First-principles data

LaCo2 in R3m, #160 / r2SCAN / V/N: 16.7 Å³ per atom
KBaIrP2 in Cmcm, #63 / PBE / V/N: 26.0 Å³ per atom
Mn3Ni4Be2Bi in P4/nmm / r2SCAN+rVV10 / V/N: 13.0 Å³ per atom
EuIrGa in Pnma, #62 / r2SCAN / V/N: 20.0 Å³ per atom
Ca5Pd3Sb2 in R-3m, #166 / PBEsol / V/N: 23.2 Å³ per atom
RuRh2B3 in P63/mmc, #194 / r2SCAN / V/N: 10.1 Å³ per atom
BiIrSe2S in Pnma, #62 / r2SCAN+rVV10 / V/N: 21.8 Å³ per atom
GdWB2 in Pnma, #62 / r2SCAN / V/N: 13.3 Å³ per atom
MnGeTe3 in R-3, #148 / r2SCAN / V/N: 29.7 Å³ per atom
ZnMnO2 in R-3m / r2SCAN / V/N: 10.3 Å³ per atom
Lu3TaO7 in P21/c, #14 / r2SCANh / V/N: 12.7 Å³ per atom
BaRu2Rh2B4 in P-4, #81 / PBE / V/N: 13.2 Å³ per atom
Ta2WSiC in Cmcm, #63 / r2SCAN / V/N: 13.8 Å³ per atom
KTaTe3 in P63/mmc, #194 / r2SCAN / V/N: 34.6 Å³ per atom; vs experiment: KTaTe3 (P21/c): volume = 33.06 Å³/atom (293 K, diffraction)
U2Ta6N9 in C2/m, #12 / r2SCAN / V/N: 11.8 Å³ per atom
CsScSnO4 in C2/m / r2SCAN / V/N: 17.8 Å³ per atom
GeOsS in Pmn21 / r2SCAN / V/N: 16.1 Å³ per atom
Na4IrO4 in I4/m, #87 / r2SCAN+rVV10 / V/N: 12.9 Å³ per atom
P4ON6 in C2, #5 / r2SCAN+rVV10 / V/N: 12.3 Å³ per atom
LiY2FeO6 in P21/c, #14 / PBE / V/N: 10.8 Å³ per atom
Li2TlMgBr6 in P-1, #2 / r2SCAN+rVV10 / V/N: 26.6 Å³ per atom
KYBeF6 in P21/m, #11 / r2SCAN / V/N: 13.1 Å³ per atom
Na2PbO(OH)2 in P4/nmm, #129 / r2SCAN+rVV10 / V/N: 12.8 Å³ per atom
Ta6CoGe2 in I422, #97 / PBE / V/N: 16.6 Å³ per atom
CoWF6 in R-3, #148 / r2SCAN+U / V/N: 13.2 Å³ per atom
Ba3Lu2O5Te in P4/mmm, #123 / PBE / V/N: 20.8 Å³ per atom
gamma-PdCl2 in P21/c / r2SCAN+rVV10 / V/N: 21.7 Å³ per atom; vs experiment: PdCl2 (Pnnm): volume = 23.33 Å³/atom (diffraction)
Rb5FeO4 in Pmn21, #31 / r2SCAN / V/N: 22.2 Å³ per atom
Os2Ta8V2O7 in Cmmm, #65 / PBE / V/N: 13.0 Å³ per atom
orthorhombic CaSnO3 / r2SCAN+rVV10 / V/N: 12.3 Å³ per atom; vs experiment: volume = 12.42 Å³/atom (diffraction)
ZnCN2 in R-3m, #166 / HSE06 / V/N: 10.8 Å³ per atom; vs experiment: ZnCN2 (I-42d): volume = 13.16 Å³/atom (293 K, diffraction)
Li8Bi2O7 in C2/m, #12 / r2SCAN / V/N: 11.8 Å³ per atom